First-principles data

## Rb3TcO4 (I-42m), ε_[100] = -1%, uniaxial
MACE-MPA-0 (machine-learned potential) results
average volume per atom: 22.2 Å^3/atom

## Li2HgSiS3Se (Cm)
DFT-LDA results
average volume per atom: 20.1 Å^3/atom

## FeMnPt3Ni (P4mm), at 4 GPa
DFT (PBEsol) results
remark: not the ground state
average volume per atom: 13.0 Å^3/atom

## CsMg4SbP2 (P4/mmm)
r2SCAN meta-GGA results
average volume per atom: 27.7 Å^3/atom

## YTiTa2O8 (P2)
DFT (PBEsol) results
average volume per atom: 11.9 Å^3/atom

## NaZnI3 (C2/m)
rev-vdW-DF2 results
average volume per atom: 35.5 Å^3/atom

## CoFe3Ni4 (P4/mmm)
EAM (force field) results
average volume per atom: 11.2 Å^3/atom

## ordered Zr0.8Ti0.2N (R-3m)
rMS-RPBEl results
average volume per atom: 11.6 Å^3/atom

## TaSiC2 (P3m1), (0001) biaxial strain, ε = +0.8%
r2SCAN meta-GGA results
average volume per atom: 12.4 Å^3/atom

## LaWO4 (I41/a)
DFT (PBEsol) results
average volume per atom: 14.0 Å^3/atom

## LaPd4Al3 (R-3m)
DFT (PBEsol) results
average volume per atom: 17.3 Å^3/atom

## Pt7In3 (C2/m), ε_[010] = -0.8%, uniaxial
SevenNet-0 (machine-learned potential) results
average volume per atom: 17.0 Å^3/atom

## Ge3Pb4C3 (R3m)
PET-MAD-S 1.6 (machine-learned potential) results
average volume per atom: 21.9 Å^3/atom

## Cr8Co (I4/mmm), -2.4% uniaxial strain along [100]
MEAM (force field) results
average volume per atom: 11.6 Å^3/atom

## NiIrGe2 (P21/c), -1.5% biaxial strain in the (001) plane
r2SCAN meta-GGA results
average volume per atom: 14.2 Å^3/atom

## sulfur (P21/c)
rev-vdW-DF2 results
average volume per atom: 23.9 Å^3/atom
experiment: volume 24.30 Å³/atom (diffraction)

## TiNb2WCo2 (I4mm), +3% biaxial strain in the (001) plane
r2SCAN meta-GGA results
average volume per atom: 15.3 Å^3/atom

## Na3SF (Pm-3m)
DFT (PBEsol) results
average volume per atom: 17.0 Å^3/atom

## ScIrCoB2 (I-4m2)
r2SCAN+rVV10 results
average volume per atom: 11.2 Å^3/atom

## ditantalum boride (I4/mcm), ε_[100] = -1.5%, uniaxial
DFT (PBEsol) results
average volume per atom: 13.3 Å^3/atom
experiment: unstrained Ta2B (I4/mcm): volume 13.56 Å³/atom (diffraction)

## beta-molybdenum monoboride (Cmcm), (100) biaxial strain, ε = +0.5%
r2SCAN meta-GGA results
average volume per atom: 10.4 Å^3/atom
experiment: unstrained MoB (I41/amd): volume 10.23 Å³/atom (diffraction)

## TaTiW4 (C2/m)
DFT (PBEsol) results
average volume per atom: 15.9 Å^3/atom

## CdSr2RhO5 (Immm), -2.25% biaxial strain in the (001) plane
MACE-MPA-0 (machine-learned potential) results
average volume per atom: 14.3 Å^3/atom

## LuScMn4C4 (F222), (001) biaxial strain, ε = +2.4%
r2SCAN meta-GGA results
average volume per atom: 11.1 Å^3/atom